Computed values

PBE gives face-centered cubic tantalum a volume of 19 Å³/atom. Experiment gives Ta (P-421m) a volume of 18.44 Å³/atom (295 K, diffraction). PW91 predicts that InAgBa₂O₄ in P4/mmm has a mean electron effective mass of 0.27 m_e.